First-principles data

Compound  Symmetry  Case  Functional  Remark  Result  experiment
AuAg3  #65  -  DFT (PBE)  -  lowest zone-center optical phonon frequency (negative if imaginary) 62.48 cm^-1  -
InGaSe2  #186  -  r2SCAN+rVV10  -  lowest zone-center optical phonon frequency (negative if imaginary) 17.97 cm^-1  -
AgMnP  #189  -  MACE-MPA-0 (machine-learned potential)  -  lowest zone-center optical phonon frequency (negative if imaginary) -74.18 cm^-1  -
zinc-blende GaAs  F-43m  +3% biaxial strain in the (001) plane  SevenNet-0 (machine-learned potential)  -  lowest zone-center optical phonon frequency (negative if imaginary) 207.3 cm^-1  -
GeSiO4  #65  -1.2% [001] uniaxial strain  rigid-ion Morse (force field)  -  lowest zone-center optical phonon frequency (negative if imaginary) 220.6 cm^-1  -
Mg2AuIn  #25  -  DFT (PBE)  -  lowest zone-center optical phonon frequency (negative if imaginary) 42.79 cm^-1  -
Cd2AsCl  #160  -  PET-OMat-S+D3(BJ) (machine-learned potential)  -  lowest zone-center optical phonon frequency (negative if imaginary) 27.25 cm^-1  -
Zr3GeO8  #12  -  vdW-DF2  -  lowest zone-center optical phonon frequency (negative if imaginary) 77.85 cm^-1  -
antifluorite Li2Se  Fm-3m  -  MACE-MPA-0 (machine-learned potential)  -  lowest zone-center optical phonon frequency (negative if imaginary) 274.3 cm^-1  -
Cu3NbTe2S2  #35  -  MACE-MPA-0+D3(BJ) (machine-learned potential)  -  lowest zone-center optical phonon frequency (negative if imaginary) 62.74 cm^-1  -
BaHg3  Pm-3m  -  PET-OMAD-S (machine-learned potential)  -  lowest zone-center optical phonon frequency (negative if imaginary) 15.26 cm^-1  -
Mg4GeSiO8  #156  -  rigid-ion Morse (force field)  -  lowest zone-center optical phonon frequency (negative if imaginary) 86.64 cm^-1  -
hexagonal La2O3  P-3m1  at 3 GPa  DFT (PBEsol)  -  lowest zone-center optical phonon frequency (negative if imaginary) 108.3 cm^-1; ⟨ε_∞⟩ 4.915  La2O3 (P-3m1) at ambient pressure: electronic permittivity = 4 (refractive index squared)
WMoS2Se2  #187  +1% isotropic strain within the (0001) plane  PBE+D3(BJ)  -  lowest zone-center optical phonon frequency (negative if imaginary) 31.19 cm^-1  -
CuCdSn2O6  #146  -  MACE-MPA-0 (machine-learned potential)  -  lowest zone-center optical phonon frequency (negative if imaginary) 100.9 cm^-1  -
PtVGeSi  Pm  -  PET-OMat-S (machine-learned potential)  -  lowest zone-center optical phonon frequency (negative if imaginary) 80.37 cm^-1  -
ZrGeO4  Pmn21  -  rigid-ion Morse (force field)  -  lowest zone-center optical phonon frequency (negative if imaginary) 95.38 cm^-1  -
H4NF  P63mc  +1% biaxial strain in the (0001) plane, other dimensions held  DFT-LDA  -  lowest zone-center optical phonon frequency (negative if imaginary) 64.41 cm^-1; ⟨ε_∞⟩ 1.832; n_∞ (orientational average) 1.353; birefringence (n_e − n_o) 0.001  unstrained H4NF (solid, P63mc): refractive index = 1.312 (extrapolated to infinite wavelength)
WMoSeTe3  P3m1  at 2 GPa  rev-vdW-DF2  -  lowest zone-center optical phonon frequency (negative if imaginary) 30.79 cm^-1  -
GaAlPSb  P3m1  -  r2SCAN meta-GGA  -  lowest zone-center optical phonon frequency (negative if imaginary) 67.26 cm^-1  -
rubidium bromide  #221  applied [001]–[110] shear of +4.5%  DFT-LDA  -  lowest zone-center optical phonon frequency (negative if imaginary) 77.06 cm^-1; ⟨ε_∞⟩ 3.172; n_∞ (orientational average) 1.781  unstrained RbBr (Fm-3m): electronic permittivity = 2.34, refractive index = 1.553 (powder, at 589 nm, grain immersion in white light)
CaSnZr2S6  #123  -  SevenNet-l3i5 (machine-learned potential)  -  lowest zone-center optical phonon frequency (negative if imaginary) -142.5 cm^-1  -
tantalum disulphide  -  two-dimensional crystal  DFT (PBE)  -  lowest zone-center optical phonon frequency (negative if imaginary) 216.4 cm^-1  -
LuNaSSe  #109  +0.5% [110] uniaxial strain  DFT (PBE)  -  lowest zone-center optical phonon frequency (negative if imaginary) 52.00 cm^-1; ⟨ε_∞⟩ 6.083; n_∞ (orientational average) 2.466  -
ZrSiC2  #160  +1.5% [0001] uniaxial strain  DFT (PBEsol)  -  lowest zone-center optical phonon frequency (negative if imaginary) 128.5 cm^-1  -
hexagonal Na3P  P63/mmc  -  SevenNet-l3i5 (machine-learned potential)  -  lowest zone-center optical phonon frequency (negative if imaginary) 79.76 cm^-1  -
FeCoPt3Ni3  #115  -  SevenNet-l3i5 (machine-learned potential)  -  lowest zone-center optical phonon frequency (negative if imaginary) 78.43 cm^-1  -
MgZnSe2  #156  -  PET-OMAD-S+D3(BJ) (machine-learned potential)  -  lowest zone-center optical phonon frequency (negative if imaginary) 42.38 cm^-1  -
LuGaO3  #156  -1.2% isotropic strain within the (0001) plane  DFT (PBEsol)  -  lowest zone-center optical phonon frequency (negative if imaginary) 87.62 cm^-1; ⟨ε_∞⟩ 4.508; n_∞ (orientational average) 2.123  -
Hg2SnSe2Te  Imm2  -  PET-MAD-S 1.6 (machine-learned potential)  -  lowest zone-center optical phonon frequency (negative if imaginary) 23.53 cm^-1  -
rhombohedral germanium(II) telluride  -  -2.4% isotropic strain within the (0001) plane  r2SCAN meta-GGA  -  lowest zone-center optical phonon frequency (negative if imaginary) 124.5 cm^-1  -
FeZrO3  #148  -  SevenNet-0 (machine-learned potential)  not the ground state  lowest zone-center optical phonon frequency (negative if imaginary) 120.2 cm^-1  -